DFT results

* MnO2 [Pnnm], +1.5% biaxial strain in the (001) plane: PBEsol net magnetization 0.00 μB/atom
* UIr [P21/c], +3% uniaxial strain along [010]: PBEsol+SOC (remark: doubtful) net magnetization 0.41 μB/atom [lab value: unstrained UIr (P21/c): saturation moment per atom = 0.25 μB (2 K, magnetisation along the easy axis)]
* L12 Fe3Ga [Pm-3m, cubic], uniaxial [111] strain of -0.75%: PBEsol net magnetization 1.71 μB/atom
* tetragonal Sc3CoPt2 [P4/mmm, tetragonal], +0.75% (001) biaxial strain: PBEsol (remark: doubtful) net magnetization 0.06 μB/atom